Computed values

Formula & Space group & System & experimental value & Functional & Remark & Result \\
\hline
Fe2Co4InSb & R-3m & - & - & GGA-PBE & - & formation energy 0.1 eV per atom \\
CuAlTe2 & P3m1 & at 6 GPa & - & MACE-MPA-0 (machine-learned potential) & without LO-TO splitting & highest zone-center phonon 374 cm⁻¹ \\
ordered In$_{0.25}$Ga$_{0.5}$Al$_{0.25}$Se & P3m1 & under biaxial strain of -1% in the (0001) plane & - & PBE+D3(BJ) & - & volume 25 Å³ per atom \\
B2 CuSc & Pm$\bar{3}$m & - & volume = 17.26 Å³/atom (diffraction) & GGA-PBEsol & - & volume 17 Å³ per atom \\
InBN2 & P-6m2 & - & - & rev-vdW-DF2 & - & density of states within about 0.2 eV of the Fermi level 0.117 states/eV per atom \\
cesium fluorosilicate & Fm$\bar{3}$m & uniaxial strain ε = +2% along [111] & - & GGA-PBEsol & - & energy relative to the unstrained cell 0.457 meV/atom; uniaxial stress, positive in tension 0.365 GPa \\
Sn₂AsBr & Amm2 & P = 0.5 GPa & - & r2SCAN+rVV10 & - & volume 27 Å³ per atom \\
chromium triiodide & - & nanosheet & - & WC & - & ionization energy 5.7 eV \\
lautite (CuAsS) & - & under biaxial strain of -1% in the (010) plane & unstrained CuAsS (Pnma): volume = 19.35 Å³/atom (298 K, diffraction) & GGA-PBE & - & volume 20 Å³ per atom \\
B$_{2}$PN & - & nanosheet, -3% equibiaxial in-plane strain & - & GFN1-xTB (tight binding) & - & energy relative to the unstrained cell 57.01 meV/atom; mean in-plane stress, positive in tension -9.143 N/m \\
InSc$_{2}$YN$_{4}$ & P2/m & under biaxial strain of +0.75% in the (001) plane & - & GGA-PBEsol & - & longest distance from N to its first shell of neighbours 2.403 Å; strain normal to the (001) plane -0.374 % \\
MgSnO2 & Imma & - & - & SevenNet-l3i5+D3(BJ) (machine-learned potential) & - & volume 17 Å³ per atom \\